Within HSE06, orthorhombic CaMnO2 (Pmmn, no. 59) (at 2 GPa) is found to have a largest atomic spin magnetic moment of 4.430 μ_B.

Within r2SCAN+D3(BJ), CaTiBr5 (C2/c) is found to have a largest atomic spin magnetic moment of 0.911 μ_B.

trigonal H3Np (P-3m1, no. 164) (+2.4% biaxial strain in the (0001) plane) was studied in r2SCAN (remark: doubtful: the result may have an error that comes from the set-up or the analysis), where its largest atomic spin magnetic moment equals 3.014 μ_B.

Within DD-r2SCANH, trigonal MgMnO6Te (P312, no. 149) (at 2 GPa) (remark: not the ground state) is found to have a largest atomic spin magnetic moment of 2.901 μ_B.

Within PBEsol+SOC, monoclinic O6RuSr2Y (C2/m, no. 12) is found to have a largest atomic spin magnetic moment of 1.915 μ_B and a magnitude of the largest atomic orbital magnetic moment of 0.031 μ_B. Experiment gives O6RuSr2Y (P21/c) an ordered moment of 1.85 μB (powder, for Ru, 4.2 K, neutron diffraction).

RbCuInF6 (P312) was studied in HSE06, where its largest atomic spin magnetic moment equals 0.844 μ_B.

Within OFR2, tetragonal CoPdPt2 (P4/mmm, no. 123) (spins parallel) is found to have a largest atomic spin magnetic moment of 2.025 μ_B.

trigonal Cl6FeKY (P312, no. 149) was studied in MN15-L, where its largest atomic spin magnetic moment equals 3.713 μ_B.